| Formula | Symmetry | Case | expt. | Theory | Remark | Result |
|---|---|---|---|---|---|---|
| BS | #10 | - | BS (rhombohedral layered r-BS, R-3m): band gap 3.1 eV (powder, 300 K, UV-visible absorption spectroscopy) | optB86b-vdW | - | computed band gap E_g 2.56 eV |
| BiPbSbTe | #160 | temperature: 300, bands: hse06, doping: 19 | - | Boltzmann transport with scattering in proportion to the density of states (r²SCAN's bands fitted to HSE06's, with spin-orbit coupling) | - | S (n_e = 10¹⁹ cm⁻³, T = 300 K, τ⁻¹ ∝ DOS) -20 μV/K; S (p = 10¹⁹ cm⁻³, T = 300 K, 1/τ ∝ DOS) 41 μV/K |
| Bi2MnTe4 | R-3m | - | - | Boltzmann equation in r²SCAN+rVV10 | - | ratio of coherence conductivity κ_c to total lattice thermal conductivity κ_L at 300 K (BTE with the r2SCAN functional) 10.03 %; mode-averaged phonon linewidth normalized by frequency at 300 K in r2SCAN with van der Waals corrections 2.9 % |
| alpha-Ti4Bi2O11 | - | - | - | MPB, on r²SCAN with the gap of HSE06 | - | short-wavelength limit of anomalous group-velocity dispersion in a waveguide 644 nm |
| Au3Ti | #139 | - | - | GGA-PBEsol | - | shear modulus G 46 GPa; Young's modulus (Y) 126 GPa |
| MgLiGeSi2N5 | #4 | - | - | r²SCAN | - | ion-clamped dielectric constant (r²SCAN) 4.34 |
| Be4ZnSe5 | #160 | - | - | DD-r²SCANH with spin-orbit coupling | - | DD-r²SCANH direct–fundamental gap difference E_g,dir − E_g 0.61 eV |
| ICl3 | P212121 | - | ICl3 (P-1): volume 30.47 Å³/atom (diffraction) | HSE06+D3 | - | volume 30.2 Å³/atom |
| Ti4BeZn3Cs8O16 | #5 | - | - | r²SCAN | - | bulk modulus B_0 57 GPa |
| SnCoAg2S4 | #82 | temperature: 300 | - | Boltzmann equation in r²SCAN+rVV10 | without scattering by spins | BTE-calculated mean phonon thermal conductivity κ_ph at 300 K using the r²SCAN functional 0.89 W/mK; minimum over directions of the lattice thermal conductivity κ_l at 300 K from r2SCAN Boltzmann transport 0.81 W/mK; max/min LTC anisotropy at 300 K (DFT-r2SCAN + BTE) 1.14 |
| Sc2RaO4 | #62 | - | - | r²SCAN | - | computed min. direct gap 3.64 eV |
| BaS2 | #64 | temperature: 600, bands: hse06, doping: 21 | - | Boltzmann transport with scattering in proportion to the density of states (r²SCAN's bands fitted to HSE06's, with spin-orbit coupling) | - | thermopower at 600 K for electron doping of 10²¹ cm⁻³ in the DOS scattering model -209 μV/K; p-type Seebeck coefficient S (p = 10²¹ cm⁻³, T = 600 K, τ⁻¹ ∝ DOS) 108 μV/K |